First-principles data

CdSn2I4Br2 (C2/m) | rVV10 | conduction-band effective mass: 0.37 m0
monoclinic Ga2AlP2N (Cm, No. 8) | evGW@r2SCAN | theoretical band gap: 1.7 eV
Ta2Nb2Pt (Cm) | HSE12s | theoretical band gap: 0.0 eV
tetragonal V2Co (I4/mcm, No. 140) | HSE (remark: without LO-TO splitting) | maximum zone-center phonon frequency (no LO-TO splitting): 359 cm-1
MgLa2 (P4/mmm) | r²SCAN | out-of-plane (c-axis) ρλ product: 26.18 10⁻¹⁶ Ω m²
wurtzite BeO (P63mc), -1% uniaxial strain along [1-100] | CHGNet 0.3.0 (machine-learned potential) | average volume per atom: 7 Å3/atom; vs measured: unstrained BeO (P63mc): volume 6.90 Å³/atom (diffraction)
monoclinic BiSbSe2Te (P21/m, No. 11) | rVV10 | E_f: -0.2 eV/atom
hexagonal Mo4AlC2As (P-6m2, No. 187) | HSE | DOS within ~0.2 eV of E_F: 0.549 states/eV per atom
rhombohedral Pb3SnSe3Te (R3m, No. 160), biaxially strained by -1% in the (0001) plane | GFN1-xTB (tight binding) | average volume per atom: 26 Å3/atom
HfZrN2O (I4mm) | WC | average volume per atom: 17 Å3/atom
hexagonal TiGaB (P-6m2, No. 187), biaxially strained by +1% in the (0001) plane | GGA-PBEsol | lowest zone-centre optic mode frequency (negative when imaginary): 138.3 cm-1
tetragonal CGe2Pb4Si (I-42m, No. 121) | GGA-PBEsol | DOS within ~0.4 eV of E_F: 0.192 states/eV per atom | highest Gamma-point phonon wavenumber of the calculated cell: 447.0 cm-1 | E_mix (ref. CGe2Si5 and CGe2Pb5, both I-42m): 156.6 meV atom⁻¹